DFT results

HSE06 run on Hf3RhCo2Al3 (space group P-62m) (remark: doubtful: it relaxed to a cell whose proportions differ from the given one's by over 8%) finished: volume per atom = 16 A^3/atom
r2SCAN run on CaScSn6 (space group P4/mmm) finished: theoretical density = 6.503 g/cm³, average nearest-neighbour interatomic distance = 3.257 Å, cell length a = 4.688 Å, cell parameter along the c axis = 9.263 Å, Sn-site bond length averaged over the 12 nearest neighbours = 3.302 Å
LDA run on C10H22MgN4O16P4 (space group P-1), external pressure of 2 GPa (remark: doubtful) finished: electron effective mass m* = 6.69 m₀
PBEsol run on Cd6Au (space group R-3) finished: B_0 = 53 GPa
HSE06 run on BaFeSbO6 (space group P312), AFM stacking of FM (10-10) layers finished: calculated electronic band gap = 2.8 eV
r2SCAN run on SrO (space group P6_3/mmc), biaxially strained by +2% in the (11-20) plane, cell otherwise fixed (remark: doubtful) finished: electron effective mass m* = 0.35 m₀; vs experiment: unstrained SrO (Fm-3m): electron mass = 0.77 m_e (polaron, Hall mobility)
PBEsol run on simple hexagonal Si (space group P6/mmm) finished: volume per atom = 15 A^3/atom; vs experiment: Si (Fd-3m): volume = 20.02 Å³/atom (diffraction)
r2SCAN+D3(BJ) run on C4H21NO6 (space group P21/m), at 1 GPa (remark: doubtful: two programs disagree under rVV10) finished: cell length a = 7.229 Å, b = 7.793 Å, cell parameter along the c axis = 8.347 Å, ΔV/V = -5.638 %; vs experiment: C4H21NO6 (P21/m): a = 7.861, b = 8.145, c = 8.684 Å (single crystal, 190 K, single-crystal X-ray diffraction, on the paper's own axes)
LAK run on Ge2SeTe (space group Cm) finished: electron effective mass m* = 0.29 m₀
r2SCAN run on CuAlS2 (space group P1) finished: median optical excitation energy = 6.523 eV, relative energy E_rel (reference: I-42d ordering) = 60.20 meV per atom
PBEsol run on Ni2CuIn4 (space group R-3m) finished: volume per atom = 18 A^3/atom
r2SCAN+SOC run on BaRh3Sn2 (space group P6/mmm), (11-20) plane strained biaxially by -3% finished: volume per atom = 20 A^3/atom
PET-MAD-S 1.6 (machine-learned potential) run on Pb4GeTe5 (space group I4) (remark: without LO-TO splitting) finished: highest phonon wavenumber at q = 0 (without LO–TO splitting) = 142 cm-1
HSE06 run on Ca3Au2Mg2Sb4 (space group P-3m1) finished: calculated electronic band gap = 0.0 eV
mBEEF run on Ti5Sb (space group Cmmm) (remark: doubtful: it includes the strain energy of another functional's geometry) finished: heat of formation = -0.3 eV/atom
r2SCAN run on KHf2PbSe6 (space group C2/c) finished: first-shell ⟨d⟩ at the Se site = 2.743 Å